Relaxed structures from a DFT study of interstitial Mo in As2Te3 (C2/m)

They can include metastable forms and reference structures, such as a clean host or a free molecule. Learned potentials proposed many of the starting structures, and made any amorphous part.

A periodic cell (As20MoTe30), relaxed in DD-RSH-CAM:
51
Lattice="-0.8559 0 9.9521 7.3066 -10.0542 0.0239 7.3066 10.0542 0.0239" pbc="T T T"
Te 5.419 -6.051 0.316
Te 12.744 0.034 0.33
Te 5.461 -2.011 0.394
Te 5.409 2 0.382
Te 5.209 6.034 0.473
As 9.984 -4.022 1.178
As 10.211 4.018 1.334
As 2.949 -2.089 1.447
As 2.864 1.837 1.428
As 10.275 0.098 1.514
Te 7.53 8.048 2.644
Te 7.494 4.029 2.685
Te 7.574 -8.013 2.762
Te 7.053 -3.748 2.766
Te 7.527 0.085 2.773
Te 11.383 -1.933 3.419
Te 3.658 0.019 3.371
Te 11.002 2.024 3.425
Te 3.619 -4.011 3.475
Mo 9.559 -3.893 3.622
Te 3.97 3.913 3.666
As 1.153 -0.012 4.181
As 8.504 2.085 4.232
As 8.407 6.049 4.191
As 8.751 -6.175 4.413
As 7.927 -1.998 4.411
As 12.364 -0.265 5.503
As 5.522 -6.073 5.81
As 5.32 -1.987 5.841
As 5.161 2.121 5.829
As 5.327 5.962 5.788
Te 10.085 -3.971 6.427
Te 10.302 4.036 6.537
Te 2.797 -1.98 6.669
Te 10.005 -0.034 6.667
Te 2.718 1.96 6.784
Te 6.197 8.078 7.207
Te 6.31 -8.132 7.261
Te 6.377 -3.986 7.288
Te 6.281 -0.009 7.354
Te 6.221 4.012 7.382
As 3.61 -0.057 8.542
As 10.994 1.995 8.468
As 3.716 -4.037 8.558
As 10.885 -1.9 8.56
As 3.554 3.903 8.683
Te 8.272 -6.07 9.624
Te 8.314 -1.933 9.609
Te 8.469 6.025 9.618
Te 1.089 -0.027 9.656
Te 8.422 2 9.65

A periodic cell (As20MoTe30, net moment 2 μB), relaxed in DD-RSH-CAM with forces of up to 0.12 eV/Å left:
51
Lattice="-0.8559 0 9.9521 7.3066 -10.0542 0.0239 7.3066 10.0542 0.0239" pbc="T T T"
Te 5.426 -6.044 0.327
Te 12.778 0.069 0.339
Te 5.512 -2.015 0.354
Te 5.417 1.992 0.395
Te 5.232 6.057 0.47
As 9.997 -3.957 1.106
As 10.198 4.021 1.324
As 2.966 -2.086 1.451
As 2.884 1.847 1.465
As 10.313 0.114 1.562
Te 7.609 8.084 2.604
Te 7.555 0.074 2.734
Te 7.491 4.021 2.686
Te 7.592 -8.006 2.814
Te 6.982 -3.874 2.8
Te 11.446 -1.975 3.436
Te 3.72 0.02 3.371
Te 11.004 2.034 3.423
Te 3.592 -4.012 3.482
Mo 9.518 -3.896 3.639
Te 3.928 3.901 3.603
As 1.218 -0.027 4.2
As 8.495 2.071 4.229
As 8.393 6.055 4.187
As 7.901 -2.027 4.37
As 8.762 -6.235 4.496
As 12.342 -0.279 5.469
As 5.514 -6.063 5.809
As 5.326 -1.991 5.808
As 5.118 2.079 5.849
As 5.237 5.938 5.755
Te 10.003 -3.961 6.445
Te 10.287 4.033 6.53
Te 2.802 -1.978 6.662
Te 10.013 -0.03 6.672
Te 2.669 1.961 6.805
Te 6.157 8.034 7.155
Te 6.321 -8.106 7.257
Te 6.375 -3.982 7.277
Te 6.256 0.002 7.331
Te 6.187 4.005 7.351
As 11.011 2.03 8.472
As 3.726 -4.013 8.565
As 10.91 -1.836 8.581
As 3.592 -0.082 8.563
As 3.577 3.893 8.701
Te 8.325 -1.881 9.595
Te 8.466 6.052 9.622
Te 8.298 -6.047 9.676
Te 1.071 -0.035 9.669
Te 8.437 1.998 9.664

A periodic cell (As20MoTe30, charge -1, net moment 3 μB), relaxed in DD-RSH-CAM:
51
Lattice="-0.8559 0 9.9521 7.3066 -10.0542 0.0239 7.3066 10.0542 0.0239" pbc="T T T"
Te 5.402 -6.061 0.362
Te 5.486 -2.007 0.397
Te 12.768 0.058 0.359
Te 5.432 2.007 0.369
Te 5.293 6.034 0.444
As 10.016 -3.979 1.05
As 10.139 4.003 1.308
As 2.935 -2.058 1.457
As 2.896 1.905 1.484
As 10.357 -0.045 1.703
Te 7.444 3.994 2.614
Te 7.545 8.112 2.591
Te 7.527 0.015 2.705
Te 7.588 -7.977 2.805
Te 6.908 -3.943 2.79
Te 11.333 -1.927 3.419
Te 3.7 0.005 3.368
Te 3.512 -4.014 3.484
Te 10.951 2.038 3.455
Mo 9.485 -3.921 3.571
Te 3.88 3.887 3.558
As 8.307 6.041 4.13
As 1.195 -0.012 4.168
As 8.426 2.039 4.175
As 7.848 -2.096 4.337
As 8.737 -6.225 4.517
As 12.495 -0.042 5.65
As 5.524 -6.044 5.839
As 5.312 5.996 5.777
As 5.345 -2.025 5.873
As 5.223 2.044 5.857
Te 10.058 -3.95 6.38
Te 10.305 4.044 6.54
Te 2.814 -1.993 6.678
Te 10.071 -0.014 6.674
Te 2.766 1.932 6.749
Te 6.249 8.09 7.165
Te 6.351 -8.149 7.25
Te 6.415 -4.003 7.347
Te 6.295 -0.002 7.331
Te 6.277 4.045 7.31
As 10.882 2.034 8.51
As 3.722 -4.009 8.622
As 10.951 -1.834 8.611
As 3.558 -0.076 8.558
As 3.637 3.918 8.673
Te 8.328 -6.118 9.63
Te 8.359 -1.85 9.614
Te 8.385 2.022 9.598
Te 8.454 6.059 9.636
Te 1.062 0.001 9.658

A periodic cell (As20MoTe30, charge +3, net moment 3 μB), relaxed in DD-RSH-CAM:
51
Lattice="-0.8559 0 9.9521 7.3066 -10.0542 0.0239 7.3066 10.0542 0.0239" pbc="T T T"
Te 5.344 -2.015 0.242
Te 5.399 -5.959 0.389
Te 12.996 -0.042 0.397
Te 5.404 1.936 0.385
Te 5.694 6.079 0.363
Mo 11.061 -2.012 0.784
As 2.843 -2.01 1.406
As 2.839 1.916 1.359
As 10.14 4.113 1.381
As 10.019 -4.277 1.549
As 10.017 0.253 1.548
Te 7.441 -8.109 2.703
Te 7.433 4.087 2.69
Te 7.501 8.045 2.776
Te 7.7 -3.91 2.874
Te 7.695 -0.119 2.869
Te 3.626 -4.024 3.317
Te 3.633 -0.001 3.323
Te 3.623 4.044 3.427
Te 11.377 -2.009 3.518
Te 10.918 1.989 3.45
As 1.161 0.005 4.209
As 8.46 6.025 4.226
As 8.447 -6.194 4.276
As 8.435 2.17 4.264
As 8.879 -2.011 4.407
As 5.19 -2.011 5.63
As 5.318 -6.077 5.749
As 5.307 2.051 5.741
As 12.644 0.006 5.876
As 5.331 6.029 5.85
Te 2.811 2.11 6.499
Te 10.126 3.916 6.52
Te 10.101 -4.096 6.6
Te 2.752 -2.013 6.586
Te 10.106 0.081 6.595
Te 6.269 -3.986 7.12
Te 6.268 -0.033 7.113
Te 6.325 -8.009 7.33
Te 6.322 3.983 7.318
Te 5.913 8.044 7.611
As 10.539 -2.007 8.192
As 3.575 -4.01 8.469
As 3.575 -0.015 8.469
As 11.088 2.035 8.793
As 3.783 3.996 8.765
Te 7.869 -2.009 9.497
Te 8.418 -5.981 9.635
Te 1.076 0.034 9.551
Te 8.415 1.954 9.63
Te 8.383 5.998 9.574
